First-principles data

In the lab, CdTe (F-43m) shows a band gap of 1.5 eV (sphalerite, at Γ). Calculations on sphalerite-type CdTe with GW (G₀W₀@PBE) yield a theoretical band gap of 1.46 eV. Calculations on SnSi2O6 (C2) (-0.8% biaxial strain in the (001) plane) with DFT-PBEsol yield a mean electron effective mass of 0.56 m_e. With DFT-PBE, we obtain for tetragonal Ni4Pd5Ta2Ti (I4/mmm, no. 139) a net magnetic moment of 0.00 μB/atom. With DFT-PBE, we obtain for tetragonal ZnMgTe2 (P-4m2, no. 115) a theoretical smallest direct gap of 1.477 eV. Calculations on trigonal AlGa5PAs5 (P3m1, no. 156) with HSE06@PBE yield a theoretical band gap of 1.21 eV. Calculations on monoclinic Ga3In3S2Se4 (Cm, no. 8) (-0.75% biaxial strain in the (001) plane) with SevenNet-0+D3(BJ) (machine-learned potential) yield an energy relative to the unstrained cell of 0.554 meV/atom and a mean in-plane stress, positive in tension of -0.464 GPa. Calculations on rhombohedral InSc3N4 (R-3m, no. 166) with DFT (LDA) yield a theoretical band gap of 0.51 eV. With MACE-MPA-0 (machine-learned potential), we obtain for monoclinic Sc2InBN4 (Cm, no. 8) (remark: without LO-TO splitting) a highest zone-center phonon frequency of 878 cm-1. Calculations on a sheet of HfZrSn2Se8 with rSCAN yield a density of states within about 0.2 eV of the Fermi level of 0.140 states/eV per atom. Calculations on trigonal Cu5W2Ti3 (P3m1, no. 156) (at 10 GPa) with DFT-PBEsol (remark: doubtful: the average over energy may be far from the value at the Fermi level itself, and can even change the other way) yield a density of states within about 0.2 eV of the Fermi level of 0.883 states/eV per atom. With DFT-PBEsol, we obtain for orthorhombic Ti2HfPb3O9 (Cmmm, no. 65) a formation energy of -2.47 eV/atom. With rev-vdW-DF2, we obtain for orthorhombic Ga2AlN3 (Cmcm, no. 63) a volume of 10.9 Å³/atom. With GFN1-xTB (tight binding), we obtain for monoclinic Ga3ScO6 (Cm, no. 8) a volume of 10.3 Å³/atom. Calculations on trigonal InLuN2 (P3m1, no. 156) with DFT (LDA) (remark: without LO-TO splitting) yield a highest zone-center phonon frequency of 555 cm-1. Calculations on rhombohedral MnMo6Se8 (R-3, no. 148) with DFT-PBEsol yield a formation energy of -0.49 eV/atom. Calculations on cubic BiAu2 (Fd-3m, no. 227) with DFT-r2SCAN yield a density of states within about 0.2 eV of the Fermi level of 0.217 states/eV per atom. With DFT-PBE, we obtain for tetragonal ScGaN2 (P4/mmm, no. 123) (on the lattice of GaAlN2) a theoretical smallest direct gap of 0.722 eV. With PBE+U, we obtain for chalcopyrite GaCuS2 (I-42d, no. 122) (started as Cc) an energy relative to the I-42d structure of 0.000 meV/atom. When TaLuO4 (P2/c) is measured, the volume is 11.92 Å³/atom (diffraction). Calculations on orthorhombic TaLuO4 (Cmmm, no. 65) with DFT-PBEsol yield a volume of 12.8 Å³/atom. Calculations on orthorhombic Fe4O5 (Cmcm, no. 63) with DFT-PBE (remark: not the ground state) yield a net magnetic moment of 1.89 μB/atom. With PET-OMat-S (machine-learned potential), we obtain for trigonal HfSi4C5 (P3m1, no. 156) a volume of 11.6 Å³/atom. In the lab, unstrained CoF2 (P42/mnm) shows a volume of 11.69 Å³/atom (diffraction). Calculations on tetragonal CoF2 (P4_2/mnm, no. 136) (-1.2% biaxial strain in the (001) plane) with DFT-r2SCAN yield a volume of 11.4 Å³/atom. Calculations on orthorhombic TaPb2ScO6 (Amm2, no. 38) (+1.2% biaxial strain in the (010) plane) with rev-vdW-DF2 yield a theoretical band gap of 2.90 eV. With DFT-r2SCAN, we obtain for hexagonal NbAlC2 (P-6, no. 174) a theoretical band gap of 0.00 eV.